Calculated properties

BiNbO4 [C2/c]
functional: optB86b-vdW
calculated smallest direct gap: 2.659 eV
expt.: BiNbO4 (P-1): optical gap 3.36 eV (at an unstated temperature, by diffuse reflectance, on a polycrystal)

Mg2CdZnSe4 [Cm]
functional: DFT (r2SCAN)
electron band mass: 0.17 m₀

wurtsalt ZnZrN2 [P3m1], +3% biaxial strain in the (0001) plane
functional: PET-MAD-S 1.6 (machine-learned potential)
total energy per atom referenced to zero strain: 28.30 meV/atom
mean in-plane stress σ_∥ (positive = tensile): 11.70 GPa

Ba6ZrS8 [Fm-3m]
functional: CAM-B3LYP
calculated energy gap: 5.99 eV

VAu3 [P4/mmm]
functional: PET-MAD-S 1.6 (machine-learned potential)
remark: not the ground state
minimum optical phonon frequency ω_min at the Γ point (imaginary modes negative): 44.86 1/cm

Nb3Si5As [C2]
functional: DFT (LDA)
atomic volume: 14.5 Å³ per atom

Ga2AlN3 [I-4m2]
functional: HSE06+BSE
refractive index at 589 nm including excitonic effects: 2.339

Zr3In2Si [P4/mmm]
functional: hybrid DFT (HSE06)
calculated energy gap: 0.00 eV

ordered MgSe0.5Te0.5 [I-42d]
functional: PET-OMat-S (machine-learned potential)
atomic volume: 30.5 Å³ per atom

ordered Sn0.25Ge0.75 [R3m], +1.5% biaxial strain in (0001), no Poisson relaxation
functional: DFT (PBEsol)
density of states within about 0.2 eV of the Fermi energy: 0.078 states/eV per atom
total energy per atom referenced to zero strain: 4.785 meV/atom
mean in-plane stress σ_∥ (positive = tensile): 2.022 GPa

Cu3VS3Se [R3m]
functional: evGW0@r²SCAN
calculated smallest direct gap: 2.707 eV

AgCuAsO4 [I-4], +3% [100]/[001] shear strain
functional: r²SCAN+D3(BJ)
calculated energy gap: 0.49 eV

hcp Al [P6_3/mmc], uniaxially strained by +0.8% along [0001]
functional: GW (G₀W₀@PBEsol)
average Fermi velocity: 14.73 10⁵ m/s

LaAlO3 [Imma]
functional: DFT (r2SCAN)
ΔE_f: -3.62 eV atom⁻¹
expt.: La2Al2O6 (R-3c): formation enthalpy -3588 kJ/mol (298 K)

ordered Cs0.5Li0.5AuF4 [Imm2]
functional: DFT (PBEsol)
minimum optical phonon frequency ω_min at the Γ point (imaginary modes negative): -201.4 1/cm
average high-frequency dielectric constant: 2.425
long-wavelength refractive index n_∞ averaged over polarisation directions: 1.557

Lu6In2O [Fm-3m]
functional: DFT (LDA)
atomic volume: 21.4 Å³ per atom

Rb2Na2MgZn3As4 [Fmm2]
functional: hybrid DFT (HSE06)
atomic volume: 25.6 Å³ per atom

La2SnPbO2 [P4mm]
functional: DFT (r2SCAN)
atomic volume: 23.9 Å³ per atom

MgPd2Ga [P4/mmm]
functional: DFT (PBEsol)
Θ_D (elastic): 292.1 K

AuGeTe4 [C2/m]
functional: DFT (PBEsol)
shortest Te–X distance (X in the first shell): 2.775 Å
maximum distance from Te to its first-shell neighbors: 3.249 Å

AlB [R-3m]
functional: DFT (PBEsol)
Θ_D (elastic): 847.3 K

PbGe2 [Imm2], same cell size and shape as SnGe2
functional: DFT (r2SCAN)
density of states within about 0.2 eV of the Fermi energy: 0.078 states/eV per atom

Zn7Se2Te5 [R3m]
functional: DFT (PBEsol)
remark: without LO-TO splitting
ω_max(Γ): 227 1/cm

ordered Mg0.2Hg0.6Zn0.2Te [R3m], uniaxially strained by -2.4% along [11-20]
functional: hybrid DFT (HSE06)
calculated smallest direct gap: 0.466 eV

InGaAlBSb4 [Pm]
functional: DFT (LDA)
density of states within about 0.4 eV of the Fermi energy: 0.081 states/eV per atom
largest normal-mode wavenumber at the simulation cell's Brillouin-zone center: 496.4 1/cm

Y2Ag3 [I4/mmm], same cell size and shape as Sc2Ag3
functional: HISS
density of states within about 0.2 eV of the Fermi energy: 0.445 states/eV per atom

scheelite-type CaMoO4, ε_biax = +2% in the (001) plane
functional: DFT (LDA)
atomic volume: 12.6 Å³ per atom
expt.: unstrained CaMoO4 (I41/a): volume 12.99 Å³/atom (298 K, diffraction)

Li2HgCl3I [P1]
functional: DFT (r2SCAN)
remark: without LO-TO splitting
ω_max(Γ): 367 1/cm

CrRh2Sn [I4/mmm], +2% uniaxial strain along [110]
functional: DFT (PBEsol)
atomic volume: 14.9 Å³ per atom

Mg2C3 [Pnnm], -3.6% biaxial strain in (001), no Poisson relaxation
functional: DFT (r2SCAN)
calculated energy gap: 2.24 eV

Tl3InP2As2 [C2]
functional: PET-OMAD-S (machine-learned potential)
bulk modulus B: 51 GPa

stannite Cu2CdGeTe4
functional: DFT (r2SCAN)
bulk modulus B: 52 GPa